Computed values

- MgCd₃Te₄ (P4̄3m, No. 215): a thermal average over PBEsol's bands (fitted to HSE06's, with spin-orbit coupling) holes' conductivity mass on HSE06's bands 0.624 mₑ
- AgPb2Cu2(AsO4)3 (I41/a): DFT (r2SCAN) (remark: the magnetic order is undecided) net moment 0.10 μB per atom
- stannite Cu2CdGeSe4 (I-42m): DFT (r2SCAN) shear modulus 25 GPa, Young's modulus 66 GPa
- Sr₄V₂O₄(Se₂O₅)(SeO₃)₄ (Fdd2, No. 43): DFT (r2SCAN) volume 15.0 Å³ per atom [experiment: volume = 14.90 Å³/atom (296 K, diffraction)]
- MgCu₂ (P6₃/mmc, No. 194): DFT (r2SCAN) width of the hyperbolic range of photon energy 0.00 eV, chroma C* 8, lightness L* 91, redness a* 0.00, yellowness b* 8, least plasma energy over polarisations 6.16 eV
- triclinic BiNiO₃: r²SCAN+U shear modulus 66 GPa, Young's modulus 170 GPa
- (021)-oriented Cu₂CdSnTe₃S surface (Cm, No. 8): r²SCAN+rVV10 (remark: may be polar) surface energy 0.48 J/m²
- Mg₃HgS₈ (R3̄, No. 148): r²SCAN+rVV10 density 3.77 g/cm³, energy above competing phases 31 meV/atom, cohesive energy 3.43 eV/atom
- BaY₃Te₄ (R3̄m, No. 166): r²SCAN, from the optical spectrum plasma energy of the free electrons 3.98 eV
- calcite-type AlBO₃: DFT (r2SCAN) static permittivity 8.1
- Cu₃TiTa₃O₁₁ (C2, No. 5): DFT (r2SCAN) theoretical band gap 1.46 eV
- RbCoMnO4 (P21/m): r²SCAN+U volume 13.2 Å³ per atom
- LiSi₂BP₄ (I4̄, No. 82): hybrid DFT (HSE06) theoretical band gap 1.35 eV
- LiIn₂S₄ (Fd3̄m, No. 227): DFT (r2SCAN) net moment 0.14 μB per atom
- WMo3S8 (Pmmn): HSE06+D3 theoretical least direct gap 1.55 eV, density 6.04 g/cm³, energy above competing phases 0 meV/atom
- BeAsP (Pna2₁, No. 33), carriers: holes, per-atom: 0.1: DFT (PBEsol) (remark: the doped crystal may be unstable) superconducting temperature with 0.1 holes per atom 28.2 K, superconducting temperature by anisotropic theory with 0.1 holes per atom 29.1 K, electron-phonon coupling λ with 0.1 holes per atom 1.41, logarithmic mean energy of the phonons that couple with 0.1 holes per atom 19.5 meV
- Sn2GeTe3 (Pnma): DFT (r2SCAN) net moment 0.00 μB per atom
- Ca₃GeCl₃ (Pm3̄m, No. 221): r²SCAN+rVV10 plasma frequency along a 2.45 eV, plasma frequency along b 2.45 eV, plasma frequency along c 2.45 eV, highest plasma frequency of any direction 2.45 eV
- Be₉Sb₂SiTe₈ (P4̄m2, No. 115): r²SCAN+rVV10 bulk modulus 61 GPa
- AgNbO₃ (R3c, No. 161): DFT (r2SCAN) shear modulus 35 GPa, Young's modulus 97 GPa
- V₃Ru₃Os₂CuGe (R3m, No. 160): DFT (r2SCAN) energy of formation -0.25 eV per atom
- (112)-oriented Zn₃AsP surface (I4₁/acd, No. 142): r²SCAN+rVV10 surface energy 0.51 J/m²
- CdZnSi₂As₄ (I4̄, No. 82): DFT (r2SCAN) electronic permittivity by r2SCAN 11.29
- GaP (R3m, No. 160), bands: hse06, direction: fastest, kelvin: 300, field: 100, length: 50: ensemble Monte Carlo (on r²SCAN's valleys corrected by HSE06) electron mobility along the field by Monte Carlo 400 cm²/(V s)